Within r²SCAN+D3(BJ)-ATM, Se$_4$O$_9$ (R$\bar{3}$, no. 148) ((0001) biaxial strain, ε = -2%) is found to have a V/N of 12.3 Å^3/atom.
Ga6P2AsSb3 (P3m1) (+1.2% uniaxial strain along [0001]) was studied in PET-MAD-S 1.6 (machine-learned potential), where its V/N equals 25.0 Å^3/atom.
Within HISS, KLi$_2$F$_3$ (Immm, no. 71) ((010) biaxial strain, ε = +1.6%) is found to have a V/N of 11.7 Å^3/atom.
Within HISS, NiAs-type PtSn (P63/mmc) (+1.5% biaxial strain in the (0001) plane) is found to have a V/N of 20.4 Å^3/atom. Measurements on unstrained PtSn (P63/mmc) find a volume of 19.91 Å³/atom (diffraction).
Within r2SCAN meta-GGA, potassium hexafluorotantalate (KTaF$_6$) (Fm$\bar{3}$m, no. 225) is found to have a V/N of 23.6 Å^3/atom.
strontium aluminum niobate (Sr$_2$AlNbO$_6$) (Fm$\bar{3}$m, no. 225) was studied in AM05, where its V/N equals 11.8 Å^3/atom.
Within DFT (PBEsol), KRbSrZn$_2$Se$_4$ (Cm, no. 8) is found to have a V/N of 28.2 Å^3/atom.
Within DFT (PBEsol), ordered In$_{0.75}$Ga$_{0.25}$P$_{0.75}$Sb$_{0.25}$ (Cm, no. 8) is found to have a V/N of 26.0 Å^3/atom.
Within MACE-MPA-0 (machine-learned potential), ordered Al$_{0.75}$Ga$_{0.25}$N (P$\bar{4}$m2, no. 115) is found to have a V/N of 10.9 Å^3/atom.
SiS2 (P3221) was studied in r²SCAN+D3(BJ)-ATM, where its V/N equals 21.2 Å^3/atom. Experimentally, SiS2 (I-42d) has a volume of 21.34 Å³/atom (diffraction).
Within SevenNet-l3i5 (machine-learned potential), LaPdAgGa$_2$ (I$\bar{4}$m2, no. 119) is found to have a V/N of 20.7 Å^3/atom.
Within r2SCAN meta-GGA, Ca$_6$Sn$_2$NF (Fm$\bar{3}$m, no. 225) is found to have a V/N of 23.4 Å^3/atom.